Compound	Space group	System	measured	Functional	Theoretical E_gap [eV]
monoclinic GaAl3N4	Pm	-	Al0.75Ga0.25N (alloy, wurtzite, P63mc): band gap 5.25 eV (film, 300 K, deep-UV photoluminescence)	LDA	3.6
rhombohedral TiSi6C7	R3m	+0.75% biaxial strain in the (0001) plane	-	PBE	1.0